{"formula": "PdNi", "sg": "Pmmn", "case": "spins alternating (010) planes", "xc": "DFT (PBE)", "density [g/cm³]": 10.34, "mean distance to the nearest neighbour [Å]": 2.559}
{"formula": "copper cobalt germanium sulfide", "sg": "I-42m, #121", "experiment": "density = 4.36 g/cm³ (tetragonal, from X-ray lattice parameters), a = 5.3, c = 10.48 Å (stannite, 300 K)", "xc": "DFT (PBEsol)", "remark": "not the ground state", "density [g/cm³]": 4.598, "mean distance to the nearest neighbour [Å]": 2.228, "lattice constant a [Å]": 5.193, "lattice constant c [Å]": 10.36, "mean distance from the Co site to its 4 nearest neighbours [Å]": 2.209}
{"formula": "FeO6Pb2Ti", "sg": "P4/mmm, #123", "xc": "DFT (PBEsol)", "density [g/cm³]": 8.797, "mean distance to the nearest neighbour [Å]": 2.065, "lattice constant a [Å]": 3.897, "lattice constant c [Å]": 7.633, "mean distance from the Pb site to its 12 nearest neighbours [Å]": 2.737}
{"formula": "Ge3O6S", "sg": "Cmcm, #63", "xc": "rev-vdW-DF2", "density [g/cm³]": 3.870, "mean distance to the nearest neighbour [Å]": 1.767, "lattice constant a [Å]": 9.773, "lattice constant b [Å]": 11.06, "lattice constant c [Å]": 5.494, "mean distance from the Ge site to its first shell of neighbours [Å]": 2.105}
{"formula": "CsRbBa2Cl6", "sg": "P4/mmm", "xc": "DFT (PBEsol)", "density [g/cm³]": 2.817, "mean distance to the nearest neighbour [Å]": 3.206, "lattice constant a [Å]": 5.925, "lattice constant c [Å]": 11.85, "mean distance from the Ba site to its 6 nearest neighbours [Å]": 2.963}
{"formula": "O2SnZn", "sg": "P4mm, #99", "xc": "r2SCAN+rVV10", "density [g/cm³]": 5.382, "mean distance to the nearest neighbour [Å]": 2.045, "lattice constant a [Å]": 3.820, "lattice constant c [Å]": 4.569, "mean distance from the Zn site to its 4 nearest neighbours [Å]": 1.994}
{"formula": "ordered GaP0.6As0.4", "sg": "I-4m2, #119", "xc": "DFT (PBE)", "density [g/cm³]": 4.473, "mean distance to the nearest neighbour [Å]": 2.419, "lattice constant a [Å]": 3.963, "lattice constant c [Å]": 27.96, "mean distance from the Ga site to its 4 nearest neighbours [Å]": 2.425}
{"formula": "O6PbSrTi2", "sg": "P4/mmm, #123", "xc": "DFT (PBE)", "density [g/cm³]": 6.543, "mean distance to the nearest neighbour [Å]": 2.134, "lattice constant a [Å]": 3.951, "lattice constant c [Å]": 7.909, "mean distance from the Ti site to its 6 nearest neighbours [Å]": 1.976}
{"formula": "alpha-arsenic", "experiment": "density = 5.72 g/cm³ (grey metallic (rhombohedral)), a = 3.76, c = 10.547 Å (299 K, diffraction)", "xc": "PBE+D3(BJ)", "density [g/cm³]": 5.955, "mean distance to the nearest neighbour [Å]": 2.538, "lattice constant a [Å]": 3.789, "lattice constant c [Å]": 10.08, "shortest distance from As to another atom [Å]": 2.538}
{"formula": "zirconium germanate", "sg": "P2_1/m, #11", "xc": "DFT (PBEsol)", "density [g/cm³]": 5.542, "mean distance to the nearest neighbour [Å]": 1.842, "lattice constant a [Å]": 5.488, "lattice constant b [Å]": 3.650, "lattice constant c [Å]": 6.936, "β of the conventional cell [°]": 100.6}
{"formula": "scandium aluminate", "sg": "R-3, #148", "case": "R3 configuration, 64% heteroatomic pairs", "experiment": "ScAlO3 (perovskite, Pnma): density = 4.28 g/cm³", "xc": "DFT (PBE)", "density [g/cm³]": 3.866, "mean distance to the nearest neighbour [Å]": 1.928, "lattice constant a [Å]": 5.091, "lattice constant c [Å]": 27.54}
{"formula": "Ag3Cu3Sn2", "sg": "Pmm2, #25", "xc": "DFT (PBEsol)", "density [g/cm³]": 9.666, "mean distance to the nearest neighbour [Å]": 2.749, "lattice constant a [Å]": 4.474, "lattice constant b [Å]": 5.809, "lattice constant c [Å]": 4.968, "mean distance from the Cu site to its 12 nearest neighbours [Å]": 2.826}
{"formula": "GaPV", "sg": "P-62m, #189", "xc": "DFT (PBEsol)", "density [g/cm³]": 6.211, "mean distance to the nearest neighbour [Å]": 2.449, "lattice constant a [Å]": 6.487, "lattice constant c [Å]": 3.337, "mean distance from the V site to its 10 nearest neighbours [Å]": 2.636}
{"formula": "ScInGa2O6", "sg": "R3", "xc": "DFT (r2SCAN)", "density [g/cm³]": 6.032, "mean distance to the nearest neighbour [Å]": 1.973, "lattice constant a [Å]": 5.224, "lattice constant c [Å]": 13.81, "mean distance from the Ga site to its 6 nearest neighbours [Å]": 2.023}
{"formula": "Mo2RuW", "sg": "Fm-3m, #225", "xc": "DFT (PBE)", "density [g/cm³]": 12.76, "mean distance to the nearest neighbour [Å]": 2.721, "lattice constant a [Å]": 6.285, "mean distance from the Ru site to its 8 nearest neighbours [Å]": 2.721}
{"formula": "Co9NbTiV", "sg": "P4mm, #99", "xc": "DFT (PBE)", "density [g/cm³]": 8.770, "mean distance to the nearest neighbour [Å]": 2.493, "lattice constant a [Å]": 3.574, "lattice constant c [Å]": 10.70, "mean distance from the V site to its 12 nearest neighbours [Å]": 2.488}
{"formula": "IrTa2", "sg": "I4/mcm, #140", "xc": "DFT (PBE)", "density [g/cm³]": 17.41, "mean distance to the nearest neighbour [Å]": 2.697, "lattice constant a [Å]": 6.334, "lattice constant c [Å]": 5.268, "mean distance from the Ir site to its 10 nearest neighbours [Å]": 2.710}
{"formula": "AlCo8Ta3", "sg": "R3m, #160", "xc": "DFT (PBE)", "density [g/cm³]": 11.56, "mean distance to the nearest neighbour [Å]": 2.477, "lattice constant a [Å]": 4.728, "lattice constant c [Å]": 23.18, "mean distance from the Ta site to its 16 nearest neighbours [Å]": 2.807}
{"formula": "IrNi2Cu", "sg": "P4/mmm", "xc": "DFT (PBE)", "density [g/cm³]": 12.73, "mean distance to the nearest neighbour [Å]": 2.577}
{"formula": "GeSi4C5", "sg": "P3m1", "xc": "DFT (PBE)", "density [g/cm³]": 3.755, "mean distance to the nearest neighbour [Å]": 1.904, "lattice constant a [Å]": 3.126, "lattice constant c [Å]": 12.80, "mean distance from the Ge site to its 4 nearest neighbours [Å]": 1.957}
{"formula": "Al2La3O9Ti", "sg": "P4/mmm, #123", "xc": "DFT (PBEsol)", "density [g/cm³]": 6.568, "mean distance to the nearest neighbour [Å]": 2.048, "lattice constant a [Å]": 3.823, "lattice constant c [Å]": 11.46, "mean distance from the Ti site to its 6 nearest neighbours [Å]": 1.943}
{"formula": "Ba2YZn4O8", "sg": "Cmmm", "xc": "DFT (PBE)", "density [g/cm³]": 5.799, "mean distance to the nearest neighbour [Å]": 2.112, "lattice constant a [Å]": 4.075, "lattice constant b [Å]": 27.36, "lattice constant c [Å]": 3.868, "mean distance from the Zn site to its 4 nearest neighbours [Å]": 2.006}
{"formula": "S3SeSnTi", "sg": "P3m1, #156", "xc": "rev-vdW-DF2", "density [g/cm³]": 4.493, "mean distance to the nearest neighbour [Å]": 2.564, "lattice constant a [Å]": 3.526, "lattice constant c [Å]": 23.46, "mean distance from the Sn site to its 6 nearest neighbours [Å]": 2.641}
{"formula": "O6Pb2SnTi", "sg": "P4mm, #99", "xc": "DFT (PBE)", "density [g/cm³]": 8.125, "mean distance to the nearest neighbour [Å]": 2.066, "lattice constant a [Å]": 5.669, "lattice constant c [Å]": 4.305, "mean distance from the Pb site to its 12 nearest neighbours [Å]": 2.937}